Computed values

BeZnSi2As4 [I-42m, tetragonal] was studied in HISS, where its calculated band gap equals 1.49 eV.

Within r2SCAN+rVV10, 1T-SiTe2 [P-3m1] (-1.2% biaxial strain in the (0001) plane) is found to have a strain normal to the (0001) plane of 0.768 %.

SrSiN2 [I-42d, tetragonal] was studied in r2SCAN, where its hole mass (harmonic mean over directions) equals 1.255 m_e.

Within PET-OMat-S (machine-learned potential), TiNb2Ni3 intermetallic [P4/mmm, tetragonal] is found to have a highest zone-centre vibration of the computed cell of 304.6 cm⁻¹.

Ba2Pd3 intermetallic [Immm, orthorhombic] was studied in PBEsol, where its density equals 8.111 g/cm³, its mean distance to the nearest neighbour equals 2.907 Å, its lattice constant a equals 4.728 Å, its lattice constant b equals 5.550 Å, its lattice constant c equals 9.268 Å and its mean distance from the Ba site to its 15 nearest neighbours equals 3.478 Å.

Within r2SCAN+rVV10, Bi2Se3 (bismuth selenide) [P-3m1, trigonal] is found to have a volume of 29.6 Å³ per atom. Experiment gives Bi2Se3 (R-3m) a volume of 28.38 Å³/atom (diffraction).

Within EAM (force field), Ti4WNi3 intermetallic [P4/mmm, tetragonal] (remark: doubtful: it relaxed to a cell whose proportions differ from the given one's by over 8%; without LO-TO splitting) is found to have a highest zone-center phonon frequency of 263 cm⁻¹.

CdHg5Se3Te3 [P3m1, trigonal] was studied in PET-OMAD-S (machine-learned potential), where its bulk modulus equals 44 GPa.

GdScO2 (gadolinium scandium oxide) [R-3m, rhombohedral] was studied in PBEsol, where its lowest optical phonon at the zone centre (negative if imaginary) equals 130.0 cm⁻¹.

TaSiGe [P3212, trigonal] was studied in BEEF-vdW, where its lowest optical phonon at the zone centre (negative if imaginary) equals 87.14 cm⁻¹.

Within B1WC, wurtzite MgTe [P63mc] is found to have a calculated smallest direct gap of 3.374 eV. When it is measured, the band gap is 3.49 eV (β, wurtzite, direct).

Within vdW-DF-C09, ordered InSe0.75S0.25 [Pm, monoclinic] is found to have a formation energy of -0.54 eV per atom.

Ti2Cu3Ga intermetallic [P4/mmm, tetragonal] was studied in revTPSS, where its formation energy equals -0.11 eV per atom.

Within PET-OMAD-S (machine-learned potential), HfPtSi (hafnium platinum silicide) [F-43m, cubic] is found to have a shear modulus (Hill average) of 59.60 GPa, a Young's modulus (Hill average) of 158.5 GPa, an energy relative to the Pnma structure of 123.0 meV/atom, a Poisson's ratio (Hill average) of 0.330, a longitudinal speed of sound in a polycrystal of 4.406 km/s and a transverse speed of sound in a polycrystal of 2.219 km/s.

Ta2W2Nb [C2/m] was studied in r2SCAN+SOC, where its formation energy equals -0.03 eV per atom.

BaAu2SiTe4 [I222, orthorhombic] was studied in r2SCAN, where its density equals 6.593 g/cm³, its mean distance to the nearest neighbour equals 2.695 Å, its lattice constant a equals 7.181 Å, its lattice constant b equals 8.467 Å, its lattice constant c equals 8.862 Å and its mean distance from the Si site to its 4 nearest neighbours equals 2.540 Å.

Within rev-vdW-DF2, ZrPtGa2 intermetallic [Cmcm, orthorhombic] (remark: doubtful: it includes the strain energy of another functional's geometry) is found to have a formation energy of -0.78 eV per atom.

Within WC, InAlO3 (indium aluminum oxide) [R3m, rhombohedral] is found to have a calculated band gap of 2.16 eV.

Cu2Ag2Zn intermetallic [I4/mmm, tetragonal] was studied in WC, where its density of states within about 0.2 eV of the Fermi level equals 0.283 states/eV per atom.

BaAuNiAs2 [I-4m2] was studied in r2SCAN, where its volume equals 21.9 Å³ per atom.

Hg2Cd4S3Se3 [P3m1] was studied in HSE06, where its lowest optical phonon at the zone centre (negative if imaginary) equals 19.92 cm⁻¹.

Within PBEsol, YHfP2 (yttrium hafnium phosphide) [R-3m, rhombohedral] is found to have a bulk modulus of 121 GPa.

Within evGW0@r2SCAN, Rb2BiIO6 [Fm-3m] is found to have a calculated smallest direct gap of 3.433 eV.

Ni2Ge [P63/mmc] (+2% biaxial strain in the (0001) plane, other dimensions held) was studied in LDA (remark: without LO-TO splitting), where its highest zone-center phonon frequency equals 273 cm⁻¹.